DFT results

HSE06 hybrid DFT predicts that Tl₃TmU₃O₁₂ [R-3m, no. 166] has a B (HSE06) of 134 GPa, a shear modulus (HSE06) of 64 GPa and an elastic modulus E at the HSE06 level of 165 GPa.

HSE06 hybrid DFT predicts that Na₂₄BeTe₇F₁₂ [P-43m, no. 215] has a B (HSE06) of 33 GPa, a shear modulus (HSE06) of 22 GPa and an elastic modulus E at the HSE06 level of 53 GPa.

When BiPO4 (P21/c) is measured, the bulk modulus is 117 GPa (high-pressure powder X-ray diffraction). HSE06 hybrid DFT gives monazite-type bismuth(III) phosphate [P2₁/c, no. 14] a B (HSE06) of 94 GPa, a shear modulus (HSE06) of 45 GPa and an elastic modulus E at the HSE06 level of 116 GPa.